Crystal  Symmetry  System  Theory  Result  measured
Pb7S2Br10  Pm  -  r2SCAN+rVV10  heat of formation -0.96 eV per atom  -
CsSnI3  C2/m  -  r2SCAN+rVV10  volume 46.1 Å^3/atom  CsSnI3 (Pnma): volume = 43.59 Å³/atom (300 K, diffraction)
CuSO4  C2/c  -  r2SCANh  site magnetic moment (max.) 0.75 μ_B; volume magnetization μ_0M 0.00 T; energy advantage of parallel spin alignment over the best alternative arrangement 0.0 meV per magnetic atom  CuSO4 (Pnma): ordered moment = 1 μB (for Cu, roughly, by neutron diffraction)
RbNaIn2Te4  P4/nbm  -  HSE06  theoretical band gap 1.49 eV  -
LiWCl6  R3  -  HSE06  theoretical E_g^dir 1.24 eV  -
YNiPdIn  F-43m  -  r²SCAN  volume 18.1 Å^3/atom  -
HB3O5  P21  -  GW (G₀W₀@r2SCAN)  theoretical band gap 11.40 eV  -
YCo2B2  P-1  without spin polarization  PBE  theoretical band gap 0.00 eV  -
PdSnI6  R3  -  r2SCAN+rVV10  net magnetic moment μ 0.00 μB per atom  -
LiLa2FeO6  R-3  -  HSE06  lowering of the HSE06 energy gap when all spins are set parallel 0.18 eV; HSE06 electronic gap with all magnetic moments aligned parallel 2.49 eV  -
scheelite-type ZrSiO4  -  -  PBE0  theoretical band gap 6.81 eV  ZrSiO4 (I41/amd): band gap = 7.1 eV (estimate from synchrotron-excited luminescence spectra)
KLu3O5  Pmn2_1  -  r2SCANh  heat of formation -3.41 eV per atom  -
BiHgF5  P3m1  -  r²SCAN  crystal density 8.26 g/cm³; decomposition energy ΔE_d (compound minus competing phases) 103 meV/atom; cohesive energy 3.10 eV per atom  -
FeCo2  I4/mmm  -  r²SCAN  net magnetic moment μ 2.19 μB per atom  -
VO2  Pca21  -  PBE+U  volume 10.1 Å^3/atom  VO2 (P21/c): volume = 9.84 Å³/atom (diffraction)
Ba2RhIr2B2  C2/m  -  r²SCAN  crystal density 10.31 g/cm³; cohesive energy 5.53 eV per atom; density of states at the Fermi level 0.47 per eV per atom  -
NaAuS2  P4/mbm  -  r²SCAN  volume 21.6 Å^3/atom  -
TmPtP  P-6m2  -  r²SCAN  crystal density 11.92 g/cm³; density of states at the Fermi level 0.33 per eV per atom  -
tetragonal BaWO4  -  -  r2SCAN+rVV10  B_0 67 GPa  bulk modulus = 57 GPa (scheelite, powder x-ray diffraction under pressure)
Ba2FeWO6  I4/mmm  -  r2SCAN+U  heat of formation -2.66 eV per atom  -
Cu2O3  R-3c  -  r²SCAN  heat of formation -0.56 eV per atom  -
WB5  P-6m2  -  PBE  net magnetic moment μ 0.00 μB per atom  -
Sc5Ga13  Cmmm  -  r²SCAN  heat of formation -0.54 eV per atom  -
KTaS5  P2_1  -  r2SCAN+rVV10  volume 23.2 Å^3/atom  KTaS5 (P21/c): volume = 23.05 Å³/atom (diffraction)